Ag3AsO3 (R3c, rhombohedral) (+2% isotropic strain within the (0001) plane) was studied in GGA-PBEsol, where its hole mass (harmonic mean over directions) equals 1.168 m_e, its energy relative to the unstrained cell equals 2.934 meV/atom and its mean in-plane stress, positive in tension equals 1.782 GPa.
Within LDA, Co2GeSi (P21/m) is found to have a theoretical band gap of 0.00 eV.
Within revPBE, ferroelectric LiNbO3 (R3c, rhombohedral) (remark: doubtful: it includes the strain energy of another functional's geometry) is found to have a formation energy of -2.42 eV/atom. When it is measured, the formation enthalpy is -1342 kJ/mol (rhombohedral, powder, 298 K, oxide melt solution calorimetry with thermochemical cycle).
monoclinic HfO2 (-2.4% isotropic strain within the (001) plane) was studied in GGA-PBEsol, where its longest distance from O to its first shell of neighbours equals 2.243 Å and its strain normal to the (001) plane equals 2.439 %.